1. MnAu [Pm-3m]: LDA (remark: not the ground state) density of states within about 0.2 eV of the Fermi energy 0.810 states/eV per atom, Fermi velocity averaged over the Fermi surface 4.780 10⁵ m/s, degree of spin polarisation around E$_F$ -57.55 %, maximum site-projected spin moment 3.579 μ_B [observed: MnAu (phase not stated): ordered moment 4.6 μB (for Mn, neutron diffraction)]
2. FeB-type titanium monosilicide, under uniaxial strain of +1.5% in the [010] direction: MACE-MPA-0 (machine-learned potential) mean atomic volume 14.8 A^3/atom
3. CoPt$_2$Ni [R-3m]: GGA-PBEsol unit cell dimension a 2.670 Å, c lattice constant 25.32 Å, density ρ 16.19 g/cc, ⟨d$_{NN}$⟩ 2.609 Å
4. wurtzite boron phosphide [P6$_3$mc], under an applied pressure of 7.5 GPa: WC (remark: without LO-TO splitting) top zone-centre optical mode 852 1/cm [observed: BP (zinc blende, F-43m) at ambient pressure: highest zone-centre phonon 794 cm⁻¹ (300 K, Raman scattering)]